Computed values

In the lab, GeO2 (P3121) shows a volume of 13.53 Å³/atom (diffraction). At the r²SCAN level, α-quartz GeO2 shows an atomic volume of 14 Å^3/atom.